Simulation summary

## CsRb2Au3P2 [R-3m]
DFT-r2SCAN results
calculated minimum direct band gap: 1.478 eV

## tetragonal HgMgSe$_2$ [I$\bar{4}$2d, no. 122]
DFT-HSE06 results
calculated minimum direct band gap: 1.668 eV

## orthorhombic Ge$_2$S$_3$Sn$_2$Te [Amm2, no. 38]
r2SCANh results
calculated minimum direct band gap: 1.297 eV

## chalcopyrite As$_2$MgSn [I$\bar{4}$2d, no. 122]
DFT-HSE06 results
calculated minimum direct band gap: 1.273 eV

## monoclinic AcNa$_2$S$_4$Y [P2/m, no. 10], at a pressure of 1.5 GPa
DFT-HSE06 results
calculated minimum direct band gap: 3.401 eV

## NaRa₂O₆Br [Fm3̄m]
DFT-HSE06 results
calculated minimum direct band gap: 2.856 eV
VRH shear modulus G: 45.31 GPa
polycrystalline Young's modulus (Hill): 115.0 GPa
elastic constant C$_{11}$: 133.6 GPa
elastic constant C$_{12}$: 57.59 GPa
elastic constant C$_{44}$: 50.96 GPa

## monoclinic HfPt$_2$Se$_5$Te [Cm, no. 8]
GW (G₀W₀@r2SCAN) results
calculated minimum direct band gap: 1.263 eV

## monoclinic Ge$_2$Se$_3$Sn$_2$Te [Pm, no. 6], ε_[010] = +4.5%, uniaxial
DD-RSH-CAM results
calculated minimum direct band gap: 0.935 eV

## orthorhombic O$_2$Sr [Cmcm, no. 63], +2.25% strain along [001], no Poisson relaxation
evGW@r2SCAN results
calculated minimum direct band gap: 6.840 eV

## rhombohedral S$_2$Zr [R$\bar{3}$m, no. 166]
GW (G₀W₀@r2SCAN) results
calculated minimum direct band gap: 2.675 eV

## rhombohedral CdO$_4$Zn$_3$ [R3m, no. 160], in the MgZn$_3$O$_4$ lattice
DFT-HSE06 results
calculated minimum direct band gap: 1.663 eV
expt.: CdO4Zn3 (alloy, P63mc): band gap = 2.46 eV (film, near-band-edge luminescence)

## trigonal MgSe$_3$Zn$_2$ [P3m1, no. 156]
DFT-HSE06 results
calculated minimum direct band gap: 2.638 eV

## rhombohedral AlB$_2$GaO$_7$Sr [R3, no. 146], (0001) plane strained biaxially by +1.5%
DFT (LDA) results
calculated minimum direct band gap: 4.187 eV

## monoclinic Al$_3$AsInSb$_3$ [Cm, no. 8]
DFT-r2SCAN results
calculated minimum direct band gap: 0.749 eV

## trigonal Ba$_2$H$_2$S [P$\bar{3}$m1, no. 164], at a pressure of 4.5 GPa
AM05 results
calculated minimum direct band gap: 2.226 eV

## F [C2/m], at 1.5 GPa
HSE06+D3 results
calculated minimum direct band gap: 5.889 eV